First-principles data

Calculations on magnesium oxide (under biaxial strain of +4.5% in the (111) plane) with GGA-PBE yield a V/N of 10.4 Å3/atom. Experimentally, unstrained MgO (Fm-3m) has a volume of 9.34 Å³/atom (diffraction).
With Tersoff (force field), we obtain for Ge2Si in C2/m a V/N of 21.7 Å3/atom.